Calculated properties

a GeNiSi(110) slab in No. 216 (film 9.8 angstroms in thickness) was studied in DFT-PBEsol, where its work function equals 4.77 eV.

Within DFT-r2SCAN, the (001) surface of C54 TiGe2 in Fddd (8.8 Å film) is found to have a density of states within about 0.2 eV of the Fermi level of 0.868 states/eV per atom.

Within DFT-PBE, an In-on-Pb substitution in CaPbTi₂O₆ in No. 99 (substitution level 1/4) is found to have a net spin moment of the cell of 1 μB and a largest spin moment on one atom of 0.182 μB.

The (10-10) surface of Mg2ZnO3 in P-3m1 (7.8 Å film) was studied in DFT-PBE (remark: doubtful: it includes the strain energy of another functional's geometry), where its surface energy equals 2.83 J/m2.

Within DFT-r2SCAN, the (001) surface of ZnSnO3 in C2/m (11.8 Å film) is found to have a calculated smallest direct gap of 2.263 eV. Experiment gives bulk ZnSnO3 (R-3) a band gap of 3.7 eV (powder, optical absorption).

Ta substituting for Nb in NbMoSe4 in P-3m1 (25% Ta) was studied in DFT (LDA), where its density of states within about 0.4 eV of the Fermi level equals 0.379 states/eV per atom.

Within DFT-PBEsol, a TiNbC₂(101̄0) slab in No. 166 (film 3.6 angstroms in thickness) is found to have a mean distance to the nearest neighbour of 2.048 Å, a distance between the film's outermost nuclei of 2.274 Å and a shortest distance between two atoms of 2.031 Å.

Within DFT-r2SCAN, a neutral Mg vacancy in γ-Mg₂GeO₄ (supercell of 28 atoms) is found to have a net spin moment of the cell of 2 μB and a largest spin moment on one atom of 0.331 μB.

A (001)-oriented film of SrS (approximately 12 Å thick, with Mg on the outermost Sr sites) was studied in DFT-PBEsol, where its electron affinity equals 4.06 eV.

a zinc-blende TaC(110) slab (film 6.8 angstroms in thickness) was studied in revPBE, where its ionization energy equals 4.09 eV.

Within DFT (LDA), TiNbO₄ in No. 65 is found to have a volume of 10.7 Å³/atom.

Within DFT-PBEsol, MnFeCo₃Ni₃ in No. 99 is found to have a density of states within about 0.4 eV of the Fermi level of 1.253 states/eV per atom, a spin polarisation near the Fermi level of -2.37 % and a largest spin moment on one atom of 2.641 μB.

Within DFT-PBEsol, Sr₂BiNbO₆ in No. 87 is found to have a formation energy of -2.56 eV/atom.

Within DFT-PBE, In₄PAs₂Sb in No. 25 is found to have a lattice constant a of 4.410 Å, a lattice constant b of 8.855 Å, a lattice constant c of 6.225 Å, a density of 5.204 g/cm³, a mean distance to the nearest neighbour of 2.658 Å and a mean distance from In to its 4 nearest neighbours of 2.706 Å.

Within PET-OMat-S (machine-learned potential), GaAl5PSb4As in Pm is found to have a shear modulus (Hill average) of 31.66 GPa, a Young's modulus (Hill average) of 79.66 GPa, a highest zone-centre vibration of the computed cell of 374.6 cm⁻¹ and an energy of mixing from GaAl5PAs5 and GaAl5PSb5 in the Pm structure of 7.569 meV/atom.

Within DFT-PBE, Pd substituting for Cu in Co2Cu in P2/m (25% Pd) is found to have a density of states within about 0.4 eV of the Fermi level of 1.127 states/eV per atom, a spin polarisation near the Fermi level of -69.75 %, a net spin moment of the cell of 13.59 μB and a largest spin moment on one atom of 1.688 μB.

Within DFT-PBE, InGa3P2As2 in Fmm2 is found to have a highest zone-centre vibration of the computed cell of 334.8 cm⁻¹ and an energy of mixing from In2PAs and Ga2PAs in the P-4m2 structure of 11.92 meV/atom.

Within DFT (LDA), the (11-20) surface of Ga5PAs2Sb2 in R3m (4.1 Å film) is found to have an electron affinity of 3.94 eV.

Within DFT (LDA), a GaN(101̄0) slab (film 8.3 angstroms in thickness) is found to have an ionization energy of 5.92 eV. Experimentally, GaN (P63mc) has an ionisation energy of 7.5 eV (p-type; sum of electron affinity and band gap).

Within DFT-PBEsol, a SnSi₂(100) slab in No. 74 (6.1 Å thick hydrogen-passivated film) is found to have a distance between the film's outermost nuclei other than H of 4.284 Å and a shortest distance between two atoms other than H of 2.342 Å.

Within SCAN, TaWS3Te in P3m1 (remark: doubtful: it includes the strain energy of another functional's geometry) is found to have a formation energy of -0.78 eV/atom.

Within DFT-PBE, rock-salt MgS in Fm-3m is found to have a formation energy of -1.43 eV/atom. In experiments on it, the formation enthalpy is -346 kJ/mol (298.15 K).

Within rev-vdW-DF2, SnGePI in No. 31 is found to have a lowest optical phonon at the zone centre (negative if imaginary) of 35.81 cm⁻¹.

Within HSE06@PBE, a sheet of InGaS2 in R3m (2 layers) (remark: doubtful) is found to have an ionization energy of 6.18 eV.

Within DFT-PBEsol, a D019 Fe₃Ga(0001) slab (film 8.2 angstroms in thickness) is found to have a work function of 4.96 eV.

A two-dimensional crystal of GeP was studied in revTPSS, where its electron affinity equals 3.91 eV.

Within DFT (LDA), Si3Ge9N16 in P1 is found to have a formation energy of -0.62 eV/atom.

Within HSE06@PBE, the (11-20) surface of wurtzite ZnTe in P63mc (8.5 Å film) is found to have an electron affinity of 2.77 eV. In experiments on ZnTe (zincblende, F-43m), the electron affinity is 3.53 eV (300 K).

Within PBE+D3(BJ), a two-dimensional crystal of Sb₂Te₃ in No. 166 (number of layers: 1) is found to have a mean electron effective mass of 0.10 m_e.

Within MS2, KNaTeO₃ in No. 143 (remark: doubtful: it includes the strain energy of another functional's geometry) is found to have a formation energy of -1.59 eV/atom.

Within DFT-PBEsol, BiGaO₃ in No. 155 is found to have a mean electron effective mass of 0.45 m_e.

Within DFT-PBEsol, C substituting for N in ScGa2AlN4 in P-42m (12.5% C) is found to have a lattice constant a of 4.601 Å, a lattice constant c of 4.541 Å, a mean distance from the doped site to its 4 nearest neighbours of 2.020 Å and a change in volume per atom of 1.501 %.